Computed values

MACE-MPA-0 (machine-learned potential) run on Mo2CrMn3 [R-3m], +0.5% biaxial strain in the (0001) plane finished: lowest ω_opt(Γ) (< 0 if imaginary) = 50.42 1/cm
DFT-HSE06 run on ordered NaIn₀.₅Ga₀.₅Se₂ [I4̄, No. 82], pressurized to 0.5 GPa finished: lowest ω_opt(Γ) (< 0 if imaginary) = 53.87 1/cm
PET-OMat-S (machine-learned potential) run on MoCo [P4/mmm, No. 123], -2% biaxial strain parallel to (001) (remark: without LO-TO splitting) finished: highest-frequency Γ mode without LO–TO splitting = 244 1/cm
rSCAN run on Cd₃Se₂Te [P3m1, No. 156] finished: calculated VBM–CBM gap = 0.5 eV
DFT-PBEsol run on BaPt3P [P4mm], on the lattice of SrPt3P finished: DOS near EF (about ±0.2 eV) = 0.575 states/eV per atom, isotropically averaged Drude plasma energy = 4.194 eV, ωp (basal plane) = 3.637 eV, Drude plasma energy ħω_p along the c axis = 5.129 eV, direction-averaged ρλ = 14.14 10⁻¹⁶ Ω m², in-plane ρ0 × λ (⊥ c) = 16.43 10⁻¹⁶ Ω m²
DFT (LDA) run on AgNiCu2 [Pmm2] finished: average volume per atom = 12 Å³/atom
SevenNet-0 (machine-learned potential) run on ordered In₀.₆Al₀.₄As₀.₂Sb₀.₈ [R3m, No. 160], +2% biaxial strain parallel to (101̄0) finished: average volume per atom = 33 Å³/atom
PET-MAD-S 1.6 (machine-learned potential) run on TiSi₅C₆ [P3m1, No. 156] finished: c44 = 97.74 GPa, Poisson's ratio νH in the Hill approximation = 0.217
DFT-r2SCAN run on MoP [P-6m2], +1% biaxial strain in the (11-20) plane finished: strain component in the direction normal to (112̄0) = -0.734 %
SG4 run on FrScTe₂ [P6₃/mmc, No. 194] (remark: without LO-TO splitting) finished: highest-frequency Γ mode without LO–TO splitting = 242 1/cm
r²SCAN+D3(BJ)-ATM run on InGa2AlO6 [R-3], +1.5% biaxial strain in the (0001) plane, other dimensions held (remark: without LO-TO splitting) finished: highest-frequency Γ mode without LO–TO splitting = 674 1/cm
DFT-PBEsol run on RbBaF₃ [R3c, No. 161] finished: c33 = 31.57 GPa, c44 = 13.70 GPa, Poisson's ratio νH in the Hill approximation = 0.336, isotropic aggregate VP = 3.407 km/s, transverse acoustic velocity vT in polycrystalline form = 1.694 km/s, ΘD (elastic) = 198.8 K
DFT-PBEsol run on MgCdZn2Te2Se2 [C2] (remark: doubtful) finished: ε∞ (isotropic average) = 7.471, direction-averaged n(0) = 2.733
RPA@r²SCAN run on Li2AlBS4 [I-4] finished: heat of formation = -1.3 eV atom⁻¹
DFT-HSE06 run on Mo2RhAg [Pmmm], on the lattice of Mo2RhNi finished: lowest ω_opt(Γ) (< 0 if imaginary) = 124.7 1/cm
DFT-PBEsol run on Fr₂RbBiF₆ [Fm3̄m, No. 225] finished: average volume per atom = 24 Å³/atom
DFT-PBEsol run on MgGeN₂ (magnesium germanium nitride) [Cm, No. 8] finished: average volume per atom = 12 Å³/atom
DFT-r2SCAN run on Sr₂Sb₂O₂S₃ [C2/m, No. 12], -2.4% biaxial strain parallel to (001) finished: calculated Eg^dir = 1.576 eV [experimental value: unstrained Sr2Sb2O2S3 (P21/c): band gap = 2.44 eV (powder, diffuse reflectance)]
DFT-PBEsol run on PbMg₂CdZn₂Se₆ [Cm, No. 8] finished: heat of formation = -0.7 eV atom⁻¹
DFT-PBEsol run on Ta₄Pt₃ [P6/mmm, No. 191] finished: lowest ω_opt(Γ) (< 0 if imaginary) = 62.36 1/cm, e-ph resistivity at 300 K (I ∥ ab) = 46.25 μΩ·cm, phonon-limited resistivity along the c axis at 300 K = 20.24 μΩ·cm, electron-phonon coupling parameter = 0.602, average distance an electron travels between collisions at 300 K = 3.821 nm
DFT-HSE06 run on ordered CdSe₀.₅Te₀.₅ [Pmmn, No. 59] finished: calculated VBM–CBM gap = 0.0 eV
PBEsol+DMFT run on CrIr3 [Pm-3m] finished: largest long-lived d-shell local moment in the paramagnetic state = 1.089 μ_B, highest instantaneous on-site magnetic moment of the d electrons = 2.305 μ_B, effective mass enhancement = 1.792
HSE06+BSE run on SrPbSO₆ [P312, No. 149], lattice fixed to that of SrGeSO₆ finished: binding energy of the lowest Q = 0 exciton = 0.627 eV, lowest optically allowed excitonic transition energy = 4.013 eV, refractive index n at 589 nm with electron-hole interaction = 1.949
DFT-r2SCAN run on Zr₂Al [P6₃/mmc, No. 194], lattice fixed to that of Ti₂Al finished: calculated VBM–CBM gap = 0.0 eV [experimental value: unstrained Zr2Al (phase not stated): band gap = 0 eV (metallic, no gap)]